## AuSbTe2 in R3m, No. 160, biaxially strained by -1.5% in the (0001) plane
GGA-PBE results
remark: doubtful
energy difference ΔE with respect to the unstrained lattice: 1.382 meV/atom

## AlIn in Pm-3m, No. 221
PBEsol+SOC results
remark: doubtful
average vF: 14.26 10⁵ m/s

## Co4GeSi3 in R3, No. 146, biaxially strained by +2% in the (0001) plane
PET-OMAD-S (machine-learned potential) results
volume per atom: 11.1 Å3/atom

## Fe2PCl in P4mm, No. 99, lattice parameters set to Mn2PCl values
rev-vdW-DF2 results
density of states N(E) averaged over approximately EF ± 0.4 eV: 1.068 states/eV per atom
maximum local spin moment: 1.621 Bohr magnetons

## Sc3InN4 in Pmm2, No. 25, biaxially strained by +1% in the (001) plane
MACE-MPA-0+D3(BJ) (machine-learned potential) results
energy difference ΔE with respect to the unstrained lattice: 1.836 meV/atom
mean biaxial stress (tension positive): 2.151 GPa

## GST124, isolated sheet
HSE results
VBM depth below vacuum: 5.08 eV

## rock-salt gallium nitride in Fm-3m, No. 225
GGA-PBE results
ρ: 7.126 g/cm3
mean nearest-neighbour distance: 2.137 angstrom
unit-cell parameter a: 4.273 angstrom
average of the 6 shortest interatomic distances from the Ga site: 2.137 angstrom
measured: GaN (P63mc): density = 6.1 g/cm³ (298 K)

## Hg2AsI in R3m, No. 160, biaxially strained by +1.6% in the (0001) plane
GGA-PBEsol results
strain along the (0001) plane normal: -0.915 %

## GeSb2S4 in I-4m2, No. 119
optB88-vdW results
volume per atom: 24.4 Å3/atom

## NbTa2HfO8 in Imm2, No. 44, ε = -3% along [010], all other strain components zero
GGA-PBE results
density of states N(E) averaged over approximately EF ± 0.4 eV: 0.365 states/eV per atom
energy difference ΔE with respect to the unstrained lattice: 16.57 meV/atom
applied uniaxial stress (σ > 0 for tension): -14.30 GPa

## beta-zirconium nitride iodide, biaxially strained by -1.5% in the (0001) plane
PBE+D3(BJ) results
unit-cell parameter a: 3.651 angstrom
c-axis length: 31.46 angstrom
ρ: 6.367 g/cm3
mean nearest-neighbour distance: 2.452 angstrom
shortest bond length from N to its first coordination sphere: 2.148 angstrom
longest N–neighbour distance in the first coordination sphere: 2.176 angstrom
measured: unstrained ZrNI (FeOCl type, Pmmn): density = 5.31 g/cm³ (X-ray density, X-ray powder diffraction); unstrained ZrNI (R-3m): a = 3.718, c = 31.381 Å (single crystal, single-crystal X-ray diffraction)

## calcium phosphide in P-3m1, No. 164, +1% [11-20] uniaxial strain
DFT-LDA results
harmonic mean of the directional hole effective masses: 0.380 m_e
energy difference ΔE with respect to the unstrained lattice: 0.344 meV/atom
applied uniaxial stress (σ > 0 for tension): 0.489 GPa

## SiZr5N6 in C2/m, No. 12
PET-MAD-S 1.6 (machine-learned potential) results
compression modulus: 215 GPa

## lanthanum tantalate in P-4m2, No. 115, lattice parameters set to LuTaO4 values
GGA-PBEsol results
mean nearest-neighbour distance: 2.140 angstrom
average of the 4 shortest interatomic distances from the La site: 2.325 angstrom

## HfSSe, isolated sheet, +2.4% in-plane biaxial strain
DFT-LDA results
electron affinity (EA): 5.33 eV

## CoMgO2 in Pmc2_1, No. 26
GGA-PBEsol results
unit-cell parameter a: 3.237 angstrom
cell length b: 5.552 angstrom
c-axis length: 5.144 angstrom
ρ: 4.140 g/cm3
mean nearest-neighbour distance: 1.949 angstrom
shortest bond length from O to its first coordination sphere: 1.944 angstrom

## B2NP in P-6m2, No. 187
rev-vdW-DF2 results
volume per atom: 12.3 Å3/atom

## Cu3Au-type AuAg3
WC results
lowest q = 0 optical phonon frequency ν_opt (minus sign if imaginary): 112.9 1/cm

## CrTiC2 in P4/mmm, No. 123
PET-OMat-S (machine-learned potential) results
remark: without LO-TO splitting
maximum zone-center phonon frequency (no LO-TO splitting): 664 1/cm

## Ga2PbO4 in Cc, No. 9, biaxially strained by -1.5% in the (001) plane
DFT-LDA results
energy difference ΔE with respect to the unstrained lattice: 2.982 meV/atom
mean biaxial stress (tension positive): -2.243 GPa

## Ru3NbO8 in Cmmm, No. 65, biaxially strained by -1% in the (100) plane
GFN1-xTB (tight binding) results
energy difference ΔE with respect to the unstrained lattice: 2.453 meV/atom
mean biaxial stress (tension positive): -3.247 GPa

## Cs3As5O9 in P31m, No. 157
HSE results
computed smallest valence-to-conduction band gap at the same k-point: 4.376 eV

## marcasite ruthenium diphosphide, biaxially strained by +1.5% in the (100) plane
CHGNet 0.3.0 (machine-learned potential) results
remark: doubtful: it relaxed to a cell whose proportions differ from the given one's by over 8%
volume per atom: 15.1 Å3/atom
measured: unstrained RuP2 (Pnnm): volume = 14.42 Å³/atom (diffraction)

## Li3PS4 in I-42m, +2% uniaxial strain along [110]
r²SCAN results
volume per atom: 19.6 Å3/atom

## Sc4N3F3 in C2, No. 5, +2% [100] uniaxial strain
GGA-PBEsol results
unit-cell parameter a: 10.34 angstrom
cell length b: 4.997 angstrom
c-axis length: 5.646 angstrom
ρ: 3.655 g/cm3
mean nearest-neighbour distance: 2.078 angstrom
shortest bond length from N to its first coordination sphere: 2.045 angstrom

## MnPd in Pm-3m, on the lattice of MnHg
DFT-LDA results
computed band gap: 0.00 eV
measured: unstrained MnPd (P4/mmm): band gap = 0 eV (metallic, no gap)

## NbAu3Se4 in P-43m, No. 215
GGA-PBEsol results
compression modulus: 35 GPa

## cubic aluminum arsenide, strained +4.5% in shear between [001] and [110]
HSE06@PBE results
computed band gap: 1.90 eV
measured: unstrained AlAs (zincblende, F-43m): band gap = 2.13 eV (300 K, indirect)

## Hf4ZrN5 in R-3m
r²SCAN results
density of states N(E) averaged over approximately EF ± 0.2 eV: 0.295 states/eV per atom

## In3AlO6 in R3, No. 146, R3 ordering, 50% unlike pairs
r²SCAN results
unit-cell parameter a: 5.334 angstrom
c-axis length: 14.08 angstrom
ρ: 6.711 g/cm3
mean nearest-neighbour distance: 1.994 angstrom

## manganese titanate in R3c, No. 161, biaxially strained by +3% in the (0001) plane
r²SCAN results
remark: doubtful
electron band mass: 2.23 m_e

## CsAsBr4 in Cmmm
HSE06@PBE results
computed band gap: 2.51 eV